DFT results

LuNi2Be2 (space group I4/mmm), no spin | r²SCAN | average volume per atom: 12.5 A^3/atom
NaNdS2 (space group R-3m) | r²SCAN | average volume per atom: 24.5 A^3/atom
Ra2YPaO6 (space group R-3) | r²SCAN | average volume per atom: 17.3 A^3/atom
MnI2 (space group P-3m1) | r2SCAN+U | average volume per atom: 36.1 A^3/atom
NaAlSi2N4 (space group P21) | r²SCAN | average volume per atom: 10.6 A^3/atom
Cd2UF7 (space group I4/mmm) | r²SCAN | average volume per atom: 12.7 A^3/atom
antiferroelectric NaCN | HSE | average volume per atom: 16.2 A^3/atom
hexagonal TlVF3 (space group P63/mmc) | r2SCAN+U | average volume per atom: 16.4 A^3/atom
rhombohedral Ca2CrOsO6 (space group R-3) | r2SCAN+U | average volume per atom: 11.2 A^3/atom
rhombohedral CdFeO3 (space group R-3) | r²SCAN | average volume per atom: 11.5 A^3/atom
rhombohedral Li2Pt(OH)6 (space group R-3) | r2SCAN+rVV10 | average volume per atom: 7.5 A^3/atom
tetragonal Hf2TaWNi4 (space group P4/mmm) | r²SCAN | average volume per atom: 14.7 A^3/atom
trigonal Hf3TeSe5 (space group P31m) | r2SCAN+rVV10 | average volume per atom: 26.4 A^3/atom
NbRuPd2 (space group P4/mmm) | r²SCAN | average volume per atom: 14.9 A^3/atom
NiPS3 (space group C2/m) | r²SCAN | average volume per atom: 19.5 A^3/atom
orthorhombic CrPd (space group Cmcm) | GGA-PBE | average volume per atom: 14.7 A^3/atom
orthorhombic Ca7LaRu (space group Cmcm) | r²SCAN | average volume per atom: 39.1 A^3/atom
tetragonal BaTiO3 (space group P4mm) | r²SCAN | average volume per atom: 13.0 A^3/atom; vs experiment: volume = 12.86 Å³/atom (diffraction)
hexagonal TlNiCl3 (space group P63/mmc) | r²SCAN | average volume per atom: 23.9 A^3/atom
tetragonal CoO2 (space group I-42d) | r2SCAN+U+rVV10 | average volume per atom: 17.1 A^3/atom; vs experiment: CoO2 (Cm): volume = 10.12 Å³/atom (diffraction)
cubic PrFe4P12 (space group Im-3) | GGA-PBE | average volume per atom: 14.1 A^3/atom; vs experiment: volume = 14.03 Å³/atom (diffraction)
tetragonal LiCo2BS4 (space group I-4) | r²SCAN | average volume per atom: 20.6 A^3/atom
trigonal CaZn2P2 (space group P-3m1) | GGA-PBE | average volume per atom: 19.3 A^3/atom; vs experiment: volume = 19.31 Å³/atom (diffraction)
orthorhombic InAlSnCl6 (space group Pna21) | HSEsol | average volume per atom: 29.3 A^3/atom
AgVI3 (space group R-3) | r2SCAN+rVV10 | average volume per atom: 31.6 A^3/atom
trigonal YCrI (space group P-3m1) | r2SCAN+rVV10 | average volume per atom: 29.4 A^3/atom
orthorhombic CsReON2 (space group Pbcm) | r²SCAN | average volume per atom: 20.9 A^3/atom
monoclinic Ni3Te2 (space group P21/m) | r²SCAN | average volume per atom: 17.3 A^3/atom; vs experiment: volume = 17.41 Å³/atom (diffraction)
monoclinic YHfF7 (space group P21/m) | r²SCAN | average volume per atom: 11.9 A^3/atom
monoclinic La6CoBi2 (space group P21/c) | r²SCAN | average volume per atom: 34.1 A^3/atom
tetragonal Rb2OsO5 (space group I4mm) | GGA-PBE | average volume per atom: 21.9 A^3/atom
rhombohedral CdPbPo2 (space group R-3m) | r2SCAN+rVV10 | average volume per atom: 32.9 A^3/atom